DFT results

formula, space group, system, method, result, observed
K2TeBr6, I4/m, -, B3PW91, calculated Eg 3.32 eV, K2TeBr6 (P21/c): optical gap = 2.17 eV (optical)
Ga2AlP2As, Cm, +1.6% strain applied along the [100] axis, PET-OMAD-S (machine-learned potential), strain energy per atom 1.823 meV per atom; tension-positive uniaxial stress 1.760 GPa, -